tetragonal HfTaTe in P4/nmm
functional: r2SCAN+rVV10
bulk elastic modulus: 64 GPa

rhombohedral CuGeSi3As3 in R3m
functional: r²SCAN
formation energy: 0.0 eV atom⁻¹

orthorhombic HfTa2Sb in Cmcm, (0 1 0)-oriented surface
functional: r2SCAN+rVV10
WF: 3.4 eV

rhombohedral KYHf3CN4 in R-3m
functional: r²SCAN
formation energy: -1.5 eV atom⁻¹

rhombohedral Mg4Sb2Te in R-3m, temperature: 300, bands: hse06, carriers: electrons, doping: 19
functional: AMSET without the carriers' screening of phonons (r2SCAN's bands fitted to HSE06's, with spin-orbit coupling)
AMSET electron drift mobility at T = 300 K: 99 cm²/(V s)
AMSET electron mobility along the second-best axis at 300 K: 105 cm²/(V s)
fraction of electron scattering due to polar phonons in the pure crystal at 300 K: 99 %
polar optical phonon scattering rate of electrons in the pure crystal at 300 K: 75.2 per ps
electron mobility at n = 10¹⁹ cm⁻³ and 300 K (AMSET): 82 cm²/(V s)
electrical conductivity at an electron concentration of 10¹⁹ cm⁻³ and 300 K (AMSET): 131 S/cm

orthorhombic Y2Te7 in Cmcm
functional: r2SCAN, from the optical spectrum
ħω_p (Drude): 6.00 eV

tetragonal YOF in P4/n, (0 0 1)-oriented surface
functional: r²SCAN
specific surface energy: 1.0 J/m²

cubic BaSnO3
functional: QSGW with the vertex
bandgap Eg (QSGW + vertex): 3.82 eV
vertex-corrected QSGW direct band gap: 4.22 eV
lab value: band gap = 3.0 eV (perovskite, approximate), smallest direct gap = 3.1 eV (cubic perovskite, single crystal, optical transmission)

hexagonal ZrO in P-62m, (11-22) surface
functional: r²SCAN
specific surface energy: 1.8 J/m²

tetragonal HfTaC2 in P4/mmm
functional: r²SCAN
bulk elastic modulus: 293 GPa

rhombohedral BPO3 in R3
functional: r²SCAN
V/N: 11 Å³ per atom

orthorhombic Ag3SbO4 in Pmn2_1
functional: HSE
magnetic moment: 0.0 Bohr magnetons per atom

PtTe in R-3m
functional: r2SCAN+rVV10
bulk elastic modulus: 68 GPa

rhombohedral Th2Ni2InBi in R3m
functional: r²SCAN
formation energy: -0.6 eV atom⁻¹

tetragonal KSn2Br5 in I4/mcm, (3 1 0)-oriented surface
functional: r2SCAN+rVV10
specific surface energy: 0.3 J/m²

orthorhombic MgNbB4 in Pmma, (0 1 0)-oriented surface
functional: r²SCAN
WF: 3.9 eV